Simulation summary

Calculations on NiRu3Si8 [Pm-3m] with vdW-DF-C09 yield a heat of formation of -0.3 eV per atom.
With HSE06@PBE, we obtain for BiAl3O6 [Pm] a calculated bandgap of 1.3 eV.
Calculations on Fe1 Mn1 S1 Se1 [R3m, rhombohedral] with vdW-DF yield a DOS within ~0.2 eV of E_F of 0.444 states/eV per atom, an average v_F of 3.019 10⁵ m/s, a spin polarization around the Fermi energy of 57.52 % and a largest single-site spin moment (m_max) of 3.661 Bohr magnetons.
Calculations on F18 Fe2 K9 Ti1 [P3̄m1, trigonal] with PBE+U yield a net magnetic moment μ of 0.3 μB per atom.
Calculations on Cs2 O1 [R3̄m, rhombohedral] (+3% [0001]/[11̄00] shear strain) with PBE+D3 (remark: doubtful: it relaxed to a cell whose proportions differ from the given one's by over 8%) yield a calculated minimum direct band gap of 1.661 eV. Experiment gives unstrained Cs2 O1 (R-3m) a smallest direct gap of 2.2 eV (powder, 4.2 K, optical absorption).
Calculations on Au2 Pd1 Pt1 [P2/m, monoclinic] (under uniaxial strain of -1.5% in the [100] direction) with DFT (PBEsol) yield a calculated bandgap of 0.0 eV.
Calculations on Mn1 O2 [P4₂nm, tetragonal] with r2SCAN meta-GGA yield a calculated bandgap of 1.1 eV. In experiments on Mn1 O2 (β, P42/mnm), the band gap is 0.26 eV.
With DFT (PBEsol), we obtain for an ultrathin sheet of Ge1 S1 Se1 (biaxial in-plane strain ε = -2%) a calculated bandgap of 0.0 eV.
With DFT (PBEsol), we obtain for Al4 Ni1 Pt3 [R3, rhombohedral] an a-axis length of 6.806 Å, a c of 8.313 Å, a mass per unit volume of 11.23 g/cc, an average nearest-neighbor distance of 2.508 Å, a shortest Pt–neighbor distance in the first coordination shell of 2.511 Å and a largest Pt–ligand distance in the first coordination shell of 3.012 Å.
Calculations on MnSnSe3 [R3] with r2SCAN meta-GGA yield a net magnetic moment μ of 0.8 μB per atom.
Calculations on Hg1 O12 V7 [C2/m, monoclinic] with r2SCAN meta-GGA yield a largest single-site spin moment (m_max) of 1.910 Bohr magnetons.
Calculations on O2 Pb1 Zn1 [P2₁/m, monoclinic] with rVV10 yield a cell volume per atom of 17 Å³ per atom.
With DFT (PBEsol), we obtain for rock-salt PbSe [Fm-3m] a shear modulus (VRH average) of 30.42 GPa, a VRH-averaged elastic modulus E of 76.83 GPa, an elastic stiffness constant C11 of 139.2 GPa, an elastic stiffness constant C12 of 11.42 GPa, an elastic stiffness constant C44 of 17.57 GPa and a Voigt-Reuss-Hill Poisson ratio ν_VRH of 0.263. In the lab, it shows a shear modulus of 25.9 GPa (clausthalite), a Young's modulus of 64.3 GPa (polycrystal, PECS sintered, resonant ultrasound spectroscopy), a C11 of 124 GPa (300 K), a C12 of 19 GPa (300 K), a C44 of 16 GPa (cubic) and a Poisson's ratio of 0.27 (polycrystal).
With HSE06@PBE, we obtain for Ga3 In1 S4 [P3m1, trigonal] (-1% biaxial strain parallel to (0001)) a calculated minimum direct band gap of 2.454 eV.
Calculations on Ba2 O6 Sn1 Ti1 [P4/mmm, tetragonal] (-3% biaxial strain parallel to (001)) with TPSS yield a calculated bandgap of 1.9 eV.
Calculations on Pb3Zr2TiO9 [Pm] with r2SCAN meta-GGA yield an a-axis length of 4.240 Å, a lattice parameter b of 4.074 Å, a c of 12.23 Å, a mass per unit volume of 7.830 g/cc, an average nearest-neighbor distance of 2.053 Å and an angle between the a and c axes of the conventional cell of 91.07 deg.